TPSS run on CuCo in R-3m, #166 finished: calculated energy gap = 0.00 eV
PET-OMat-S (machine-learned potential) run on Ti2HfN2O in I4mm, #107, biaxially strained by -3% in the (001) plane finished: ΔE vs. the undeformed cell = 37.48 meV per atom, mean in-plane stress (negative in compression) = -20.38 GPa
r2SCAN meta-GGA run on TiHfSi2O8 in I-4m2, #119, constrained to the HfZrSi2O8 lattice finished: calculated smallest direct gap = 2.671 eV
PBE+D3(BJ) run on AlBN2 in P3m1, #156, pressurized to 4.5 GPa (remark: doubtful) finished: density of states within about 0.4 eV of the Fermi energy = 0.258 states/eV per atom
DFT (PBEsol) run on 2H-CuGaO2 in P63/mmc finished: enthalpy of formation = -1.41 eV per atom
rev-vdW-DF2 run on FePS3 in C2/m, #12 (remark: not the ground state) finished: D_calc = 3.233 g/cc, mean nearest-neighbor separation = 2.120 angstrom, lattice parameter along the a axis = 5.855 angstrom, unit-cell parameter b = 10.30 angstrom, cell parameter along the c axis = 6.532 angstrom, interaxial angle β in the conventional cell = 107.3 ° [experiment: density 3.1 g/cm³ (X-ray density, X-ray diffraction), a = 5.947, b = 10.3, c = 6.722 Å (monoclinic C2/m layered, diffraction, on the paper's own axes)]
r2SCAN+rVV10 run on SnZrSSe3 in P3m1, #156, biaxially strained by +1.2% in the (0001) plane finished: calculated smallest direct gap = 1.336 eV
PBE+U run on Cr2Li4Na2O7 in C2, #5 finished: enthalpy of formation = -1.99 eV per atom
DFT (PBE) run on LaNaSeTe in R3m, #160 finished: calculated smallest direct gap = 2.297 eV
r2SCAN meta-GGA run on Mg2VO4 in Fd-3m, spins alternating (001) planes finished: cell volume per atom = 10.3 Å3/atom
DFT (PBE) run on Cu4Ni in C2/m, #12, biaxially strained by +3% in the (001) plane finished: density of states within about 0.2 eV of the Fermi energy = 0.471 states/eV per atom, ΔE vs. the undeformed cell = 9.718 meV per atom, mean in-plane stress (negative in compression) = 4.002 GPa
DFT (PBEsol) run on ZrHfO4 in Pc, #7, +2.4% uniaxial deformation along [010], cell otherwise fixed (remark: doubtful) finished: electron band mass = 1.82 m_0
HSE06@PBE run on Zn4CdS5 in P3m1, #156 finished: calculated energy gap = 2.48 eV [experiment: Zn4CdS5 (alloy, F-43m): band gap 3.25 eV (film, 190 nm, optical absorption)]
GFN1-xTB (tight binding) run on SiGe in R3m finished: cell volume per atom = 23.1 Å3/atom
r2SCAN+D3(BJ) run on Na3SI in Pm-3m, #221, R32 phase prior to relaxation finished: enthalpy of formation = -1.42 eV per atom
PET-OMat-S (machine-learned potential) run on Ta3CN2 in Ima2, #46 finished: enthalpy of formation = -0.91 eV per atom